Computed values

Within MACE-MPA-0 (machine-learned potential), KLaSn2O6 (potassium lanthanum tin oxide) (P4/mmm) (remark: without LO-TO splitting) is found to have a highest phonon wavenumber at q = 0 (without LO–TO splitting) of 704 cm⁻¹.

PbZnSSe (P3m1) was studied in DFT (LDA) (remark: without LO-TO splitting), where its highest phonon wavenumber at q = 0 (without LO–TO splitting) equals 287 cm⁻¹.

Within DFT (LDA), Ni2NBr (P3m1) (remark: without LO-TO splitting) is found to have a highest phonon wavenumber at q = 0 (without LO–TO splitting) of 681 cm⁻¹.

ordered Ge0.5Si0.5O2 (P2_1) was studied in DFT-r2SCAN (remark: without LO-TO splitting), where its highest phonon wavenumber at q = 0 (without LO–TO splitting) equals 1161 cm⁻¹.

α-quartz SiO2 (P3221) (+2% biaxial strain in the (0001) plane) was studied in DFT-PBE (remark: without LO-TO splitting), where its highest phonon wavenumber at q = 0 (without LO–TO splitting) equals 1142 cm⁻¹. Experiment gives unstrained SiO2 (P3221) a highest zone-centre phonon of 1157 cm⁻¹ (1.5 K, infrared reflectivity fit).

YAlO3 (R32) was studied in DFT-r2SCAN (remark: without LO-TO splitting), where its highest phonon wavenumber at q = 0 (without LO–TO splitting) equals 716 cm⁻¹.

Within rigid-ion Morse (force field), perovskite BaSnO3 (-0.75% uniaxial deformation along [110]) (remark: without LO-TO splitting) is found to have a highest phonon wavenumber at q = 0 (without LO–TO splitting) of 679 cm⁻¹. As measured, BaSnO3 (cubic perovskite, Pm-3m) has a highest zone-centre phonon of 723 cm⁻¹ (single crystal, LO3 mode, flux-grown, far-IR spectroscopy).

Within DFT-r2SCAN, BaIn2 intermetallic (P4/nmm) (ε = -4.5% along [110], all other strain components zero) (remark: without LO-TO splitting) is found to have a highest phonon wavenumber at q = 0 (without LO–TO splitting) of 139 cm⁻¹.

Within DFT-r2SCAN, Ga2O3 (gallium oxide) (R3m) (with the lattice vectors of Al2O3) (remark: without LO-TO splitting) is found to have a highest phonon wavenumber at q = 0 (without LO–TO splitting) of 892 cm⁻¹. Experiment gives unstrained Ga2O3 (monoclinic beta, C2/m) a highest zone-centre phonon of 766.9 cm⁻¹ (single crystal, 293 K, polarized micro-Raman).

ordered W0.2Mo0.8S2 (Cm) was studied in PET-OMat-S+D3(BJ) (machine-learned potential) (remark: without LO-TO splitting), where its highest phonon wavenumber at q = 0 (without LO–TO splitting) equals 450 cm⁻¹.

YSc2N3 (yttrium scandium nitride) (P-3m1) was studied in revPBE (remark: without LO-TO splitting), where its highest phonon wavenumber at q = 0 (without LO–TO splitting) equals 596 cm⁻¹.

Within RPBE, rock-salt CsCl (Fm-3m) (+2% uniaxial strain along [110]) (remark: without LO-TO splitting) is found to have a highest phonon wavenumber at q = 0 (without LO–TO splitting) of 72 cm⁻¹. Measurements on CsCl (Pm-3m) find a highest zone-centre phonon of 101 cm⁻¹ (film, far-infrared transmission).

Within PET-MAD-S 1.6 (machine-learned potential), SiGe (P3m1) (+2% biaxial strain in the (10-10) plane) (remark: without LO-TO splitting) is found to have a highest phonon wavenumber at q = 0 (without LO–TO splitting) of 474 cm⁻¹. In experiments on Si0.5Ge0.5 (diamond-type random alloy, Fd-3m), the highest zone-centre phonon is 490 cm⁻¹ (film, 300 K, Raman scattering).

Within DFT-PBE, ferroelectric LiTaO3 (remark: without LO-TO splitting) is found to have a highest phonon wavenumber at q = 0 (without LO–TO splitting) of 886 cm⁻¹.

Janus SnSSe (P3m1) was studied in PBE+D3(BJ) (remark: without LO-TO splitting), where its highest phonon wavenumber at q = 0 (without LO–TO splitting) equals 307 cm⁻¹.

Within DFT-PBEsol, ordered In0.25Ga0.5Al0.25As (P-4m2) (-1.2% uniaxial deformation along [100]) (remark: without LO-TO splitting) is found to have a highest phonon wavenumber at q = 0 (without LO–TO splitting) of 368 cm⁻¹.

Within DFT-PBEsol, Ti2PdZn (P4/mmm) (+1% biaxial strain in the (001) plane) (remark: without LO-TO splitting) is found to have a highest phonon wavenumber at q = 0 (without LO–TO splitting) of 255 cm⁻¹.

Within DFT-PBEsol, CsCl-type KI (+0.8% isotropic strain within the (110) plane) (remark: without LO-TO splitting) is found to have a highest phonon wavenumber at q = 0 (without LO–TO splitting) of 77 cm⁻¹. When KI (Fm-3m) is measured, the highest zone-centre phonon is 101 cm⁻¹ (film, far-infrared transmission).

Within PBE+D3(BJ), LiAsO2 (P4mm) (on the lattice of LiSbO2) (remark: without LO-TO splitting) is found to have a highest phonon wavenumber at q = 0 (without LO–TO splitting) of 535 cm⁻¹.

Within PET-OMAD-S+D3(BJ) (machine-learned potential), ordered In0.75Ga0.25Se0.75S0.25 (P3m1) (at p = 2 GPa) (remark: without LO-TO splitting) is found to have a highest phonon wavenumber at q = 0 (without LO–TO splitting) of 297 cm⁻¹.

Within DFT-PBE, TiO2 (titanium oxide) (P3_221) (remark: without LO-TO splitting) is found to have a highest phonon wavenumber at q = 0 (without LO–TO splitting) of 953 cm⁻¹. Experiment gives TiO2 (rutile, P42/mnm) a highest zone-centre phonon of 826 cm⁻¹ (Raman).

Within CHGNet 0.3.0 (machine-learned potential), a sheet of Mo2SeS3 (-0.8% biaxial strain in its plane) (remark: without LO-TO splitting) is found to have a highest phonon wavenumber at q = 0 (without LO–TO splitting) of 403 cm⁻¹.

Sr2Fe2O5 (strontium iron oxide) (P4/mmm) was studied in SevenNet-l3i5 (machine-learned potential) (remark: without LO-TO splitting), where its highest phonon wavenumber at q = 0 (without LO–TO splitting) equals 638 cm⁻¹. In experiments on Sr2Fe2O5 (Ima2), the highest zone-centre phonon is 660 cm⁻¹ (Raman).

Within PET-OMat-S (machine-learned potential), In6N5P (P3m1) (remark: without LO-TO splitting) is found to have a highest phonon wavenumber at q = 0 (without LO–TO splitting) of 534 cm⁻¹.

Within r2SCAN+D3(BJ), monoclinic InSe (C2/m) (remark: without LO-TO splitting) is found to have a highest phonon wavenumber at q = 0 (without LO–TO splitting) of 222 cm⁻¹. When InSe (gamma (layered), R3m) is measured, the highest zone-centre phonon is 227 cm⁻¹ (Raman).

Within PET-MAD-S 1.6 (machine-learned potential), NaSr2SiI (P4mm) (sheared by +4.5% between the [100] and [001] axes) (remark: without LO-TO splitting) is found to have a highest phonon wavenumber at q = 0 (without LO–TO splitting) of 276 cm⁻¹.

Within DFT-PBEsol, ordered Cd0.5Hg0.5Te (P3m1) (-0.5% uniaxial deformation along [11-20]) (remark: without LO-TO splitting) is found to have a highest phonon wavenumber at q = 0 (without LO–TO splitting) of 143 cm⁻¹.

Within DFT-PBEsol, ordered YSc2.5Ga0.5N4 (P4/mmm) (remark: without LO-TO splitting) is found to have a highest phonon wavenumber at q = 0 (without LO–TO splitting) of 631 cm⁻¹.

trigonal Te (P3_221) was studied in WC (remark: without LO-TO splitting), where its highest phonon wavenumber at q = 0 (without LO–TO splitting) equals 122 cm⁻¹. In the lab, it shows a highest zone-centre phonon of 140 cm⁻¹ (trigonal, 300 K, Raman scattering).

Within EAM (force field), TiMoAl intermetallic (F-43m) (remark: without LO-TO splitting) is found to have a highest phonon wavenumber at q = 0 (without LO–TO splitting) of 187 cm⁻¹.

SrTiO3 (strontium titanium oxide) (P4mm) was studied in DFT-PBE (remark: without LO-TO splitting), where its highest phonon wavenumber at q = 0 (without LO–TO splitting) equals 544 cm⁻¹. Measurements on SrTiO3 (cubic perovskite, Pm-3m) find a highest zone-centre phonon of 546.1 cm⁻¹ (single crystal, 300 K, FTIR reflectivity).

Within DFT-PBE, CaAl2HfO6 (calcium aluminum hafnium oxide) (P4/mmm) (remark: without LO-TO splitting) is found to have a highest phonon wavenumber at q = 0 (without LO–TO splitting) of 807 cm⁻¹.